First-principles data

According to hybrid DFT (HSE06), FrYSe2 [R-3m] (-0.8% uniaxial strain along [11-20]) has a calculated minimum direct band gap of 2.962 eV, an elastic strain energy of 0.369 meV per atom and a uniaxial tensile stress (negative in compression) of -0.437 GPa.
At the DFT (PBEsol) level, Ge3Si [P-4m2] (remark: doubtful: the gap is so narrow that the bands may be inverted) shows a hole effective mass (harmonic mean over directions) of 0.086 m_e.
At the SOGGA level, V2AlC MAX phase shows a lowest ω_opt(Γ) (< 0 if imaginary) of 112.0 cm⁻¹.
According to DFT (PBEsol), AgMg2GaO4 [I-42m] has a mean atomic volume of 12.6 Å³/atom.
According to DSH, SnSiO4 [I-4] has a calculated electronic band gap of 7.75 eV.
According to DFT (PBEsol), WAlO4 [C2/m] ([100], [010] shear strain component = +3%) has an elastic strain energy of 4.047 meV per atom and a shear stress of 4.359 GPa.
According to MS2, NiCuIn [F-43m] (on the lattice of NiAuIn) has an average DOS within approximately ±0.2 eV of the Fermi level of 0.563 states/eV per atom, an avg. Fermi velocity vF of 6.776 10⁵ m/s and a maximum site-projected spin moment of 0.000 Bohr magnetons.
As measured, VAu2 (Cmcm) has a volume of 15.93 Å³/atom (diffraction). At the DFT (PBEsol) level, VAu2 [I4/mmm] (remark: not the ground state) shows a mean atomic volume of 15.9 Å³/atom.
According to DFT (PBEsol), CsPb2F5 [I4/mmm] (uniaxial strain ε = +0.8% along [100]) has an elastic strain energy of 0.286 meV per atom and a uniaxial tensile stress (negative in compression) of 0.594 GPa.
According to DFT (PBEsol), Cd4Se3Te [R3m] has a formation enthalpy of -0.51 eV per atom.
At the hybrid DFT (HSE06) level, CaGe [Cmcm] (+3% biaxial strain in the (001) plane, other dimensions held) shows a lowest ω_opt(Γ) (< 0 if imaginary) of 70.61 cm⁻¹.
According to r²SCAN+D3(BJ), LiH2I [Pmmn] has a lowest ω_opt(Γ) (< 0 if imaginary) of -174.5 cm⁻¹.
At the rev-vdW-DF2 level, Na2CaHfTe4 [P2/m] shows a formation enthalpy of -1.08 eV per atom.
According to r²SCAN+rVV10, V3Mn6Zn2Cd [Cmmm] (remark: doubtful: it includes the strain energy of another functional's geometry) has an energy relative to the composition-weighted average of VMn2Zn and VMn2Cd in their P4/mmm forms of 19.05 meV per atom.
At the BEEF-vdW level, Cu2TeI6 [R-3] shows a formation enthalpy of -0.35 eV per atom.
According to BEEF-vdW, MgLa2SiO6 [R-3] has a hole effective mass (harmonic mean over directions) of 1.824 m_e.
According to DFT (r2SCAN), CaMgZnAl [F-43m] (at 6 GPa) has an average DOS within approximately ±0.2 eV of the Fermi level of 0.259 states/eV per atom and an avg. Fermi velocity vF of 10.21 10⁵ m/s.
According to DFT (PBEsol), V3Rh2Pt [P4/mmm] (remark: doubtful) has a c-axis Drude plasma frequency of 5.793 eV.
At the PET-OMat-S+D3(BJ) (machine-learned potential) level, RbKSb2S4 [C2] (+1.6% (001) biaxial strain) shows a lowest ω_opt(Γ) (< 0 if imaginary) of 43.43 cm⁻¹.
According to DFT (PBEsol), Ti3AuAl2 [P4/mmm] has a lowest ω_opt(Γ) (< 0 if imaginary) of 90.79 cm⁻¹, an ab-plane electron-phonon resistivity at 300 K of 22.51 μΩ-cm, a ρc (phonon-limited, 300 K) of 44.97 μΩ-cm, a λe-ph of 0.423 and a conduction-electron mean free path at 300 K of 4.311 nm.
According to DFT (PBEsol), half-Heusler LiZnP has a compression modulus of 71 GPa.
At the PET-OMAD-S (machine-learned potential) level, Ti6InSn [Pm-3] shows a vL (polycrystal) of 4.989 km/s, a transverse elastic wave velocity in the polycrystal of 2.364 km/s and a Debye temperature ΘD from the average sound velocity of 306.1 K.
At the DFT (r2SCAN) level, AlBN2 [P-4m2] (+2% biaxial strain in the (001) plane) shows a perpendicular strain ε⊥ along the (001) normal of -1.277 %.
At the HSEsol level, base-centered orthorhombic (BCO) NiTi (-1.5% (001) biaxial strain) (remark: without LO-TO splitting) shows a highest Γ-point phonon frequency of 278 cm⁻¹.
At the hybrid DFT (HSE06) level, TiCrSn2O8 [Immm] shows a formation enthalpy of -2.06 eV per atom.
At the DFT (r2SCAN) level, Mg2Zn3S3Te2 [R3m] shows a density ρ of 4.040 g cm⁻³, an average nearest-neighbor distance of 2.435 angstrom, a unit cell dimension a of 4.090 angstrom, a unit-cell parameter c of 50.73 angstrom and a Mg-site bond length averaged over the 4 nearest neighbours of 2.587 angstrom.
At the hybrid DFT (HSE06) level, Ba4Pt2ZnCuSb4 [Imm2] (uniaxial strain ε = -1% along [001]) shows an average DOS within approximately ±0.4 eV of the Fermi level of 0.135 states/eV per atom, an elastic strain energy of 0.781 meV per atom and a uniaxial tensile stress (negative in compression) of -0.914 GPa.
In experiments on Al0.75Ga0.25N (alloy, wurtzite, P63mc), the band gap is 5.25 eV (film, 300 K, deep-UV photoluminescence). According to DSH, GaAl3N4 [P3m1] (uniaxial strain ε = +0.75% along [0001]) has a calculated electronic band gap of 5.28 eV.
According to DFT (r2SCAN), MgLaMn2Al [F222] (remark: doubtful: it relaxed to a cell whose proportions differ from the given one's by over 8%) has a mean atomic volume of 22.4 Å³/atom.
According to DFT (r2SCAN), Li2GeF6 [P-31m] has a lowest ω_opt(Γ) (< 0 if imaginary) of 173.8 cm⁻¹, a ⟨ε∞⟩ of 2.115, an isotropically averaged refractive index n(λ → ∞) of 1.454 and a ne − no of 0.001.
According to DFT (r2SCAN), CaZn2SSe2 [I-4m2] has a hole effective mass (harmonic mean over directions) of 0.974 m_e.
According to MACE-MPA-0 (machine-learned potential), Fe2CoMn2Ni [P4mm] (remark: without LO-TO splitting) has a highest Γ-point phonon frequency of 230 cm⁻¹.